Computed values

PET-OMAD-S (machine-learned potential) run on K4Li4SeSTe2 (space group I4mm) finished: atomic volume = 25.7 Å³ per atom
rVV10 run on Ge3O4 (space group P21/c, #14) finished: average distance from the Ge site to its first coordination shell = 1.950 Å
DFT-PBEsol run on NaYIn2Br6 (space group R3, #146) (remark: without LO-TO splitting) finished: highest phonon wavenumber at q = 0 (without LO–TO splitting) = 186 1/cm
MACE-MPA-0 (machine-learned potential) run on Ti4Fe (space group I4/m, #87) finished: atomic volume = 15.3 Å³ per atom
DFT-r2SCAN run on Cu4Hg2SiGeS8 (space group Pm, #6), -0.5% [100] uniaxial strain (remark: without LO-TO splitting) finished: highest phonon wavenumber at q = 0 (without LO–TO splitting) = 502 1/cm
r2SCAN+SOC run on MoPb2 (space group I4/mcm, #140) finished: enthalpy of formation = 0.38 eV per atom
PET-OMat-S (machine-learned potential) run on ZrVC (space group P21/m, #11) (remark: doubtful: the cell is unstable against strain in DFT) finished: Hill shear modulus = 84.80 GPa, Hill Young's modulus E_H = 209.0 GPa, ν_H = 0.232, speed of sound (longitudinal, polycrystalline) = 6.411 km/s, polycrystalline shear wave velocity = 3.787 km/s, θ_D from elastic constants = 513.0 K
SCAN run on WMoC2 (space group Amm2) (remark: doubtful: it includes the strain energy of another functional's geometry) finished: enthalpy of formation = -0.14 eV per atom
DFT-r2SCAN run on CsKAuP (space group P21/m, #11), at p = 4 GPa finished: unit-cell parameter a = 6.023 Å, unit-cell parameter b = 5.975 Å, c-axis length = 6.468 Å, density ρ = 5.974 g/cm3, mean nearest-neighbor separation = 2.858 Å, min. Au–1NN distance = 2.393 Å
DFT-HSE06 run on CaSeO4 (space group I-4, #82) finished: enthalpy of formation = -1.64 eV per atom; vs experiment: CaSeO4 (phase not stated): formation enthalpy -265.25 kcal/mol (298 K)
PET-OMat-S (machine-learned potential) run on WCu4Al3 (space group P4/mmm) (remark: without LO-TO splitting) finished: highest phonon wavenumber at q = 0 (without LO–TO splitting) = 282 1/cm
PET-OMat-S (machine-learned potential) run on bct In, +2% [001] uniaxial strain finished: atomic volume = 27.5 Å³ per atom; vs experiment: unstrained In (I4/mmm): volume 25.49 Å³/atom (diffraction)
r2SCAN+SOC run on Lu2Rh2Sb (space group Immm) finished: near-Fermi-level density of states (DOS, window half-width ≈ 0.2 eV) = 0.373 states/eV per atom
r2SCAN+rVV10 run on TlGaAl3As5 (space group Imm2, #44) finished: harmonic average of the effective mass of holes over crystal directions = 0.175 m0
DFT-PBEsol run on Mg2Hg4TeSSe4 (space group C2/m) finished: atomic volume = 22.6 Å³ per atom
PET-OMAD-S (machine-learned potential) run on Cd4HgSe5 (space group I-4, #82) (remark: without LO-TO splitting) finished: highest phonon wavenumber at q = 0 (without LO–TO splitting) = 189 1/cm